Computed values

[SevenNet-0 (machine-learned potential)] baddeleyite TiO2: V/N = 9.9 Å³ per atom; vs expt.: volume 8.68 Å³/atom (diffraction)
[DFT (PBEsol)] trigonal Cu2GaScO4 (space group P-3m1, no. 164) (remark: doubtful): harmonic average of the effective mass of holes over crystal directions = 1.044 m_e
[PET-OMat-S (machine-learned potential)] monoclinic MnNbSn2 (space group P2_1, no. 4): formation energy per atom = 0.06 eV per atom
[PET-OMAD-S+D3(BJ) (machine-learned potential)] As2SeTe2 (space group R-3m): formation energy per atom = -0.07 eV per atom
[BLYP] TiSSe, sheet (remark: doubtful): E_vac − E_F = 5.06 eV
[PW91] TiOCl, two-dimensional structure: E_vac − E_F = 5.23 eV
[DFT (r2SCAN)] trigonal GeBi3SbSe7 (space group P3m1, no. 156) (remark: doubtful: it includes the strain energy of another functional's geometry): formation energy per atom = -0.34 eV per atom
[PBEsol+D3] monoclinic SnGe2SiO8 (space group C2/m, no. 12), +1% biaxial strain in the (001) plane: harmonic average of the effective mass of holes over crystal directions = 1.399 m_e
[DFT (PBEsol)] cubic GeSi7 (space group P-43m, no. 215) (remark: doubtful: the gap is so narrow that the bands may be inverted): harmonic average of the effective mass of holes over crystal directions = 0.208 m_e
[r²SCAN+rVV10] trigonal MgGe2TiO5 (space group P3m1, no. 156): calculated direct band gap = 0.509 eV
[Tersoff (force field)] 10H-SiC (space group P3m1, no. 156), +2% uniaxial strain along [1-100]: V/N = 9.9 Å³ per atom; vs expt.: unstrained SiC (P3m1): volume 10.34 Å³/atom (diffraction)
[DFT (PBEsol)] Pb2RuTaO6 (space group P4/mmm), +2% uniaxial strain along [001]: N(E) within ~0.2 eV of E_F = 0.296 states/eV per atom, spin polarisation of the electronic states near the Fermi level = -38.81 %, maximum local spin moment = 0.712 Bohr magnetons, E_strain = 4.646 meV/atom, uniaxial normal stress (compression negative) = 5.893 GPa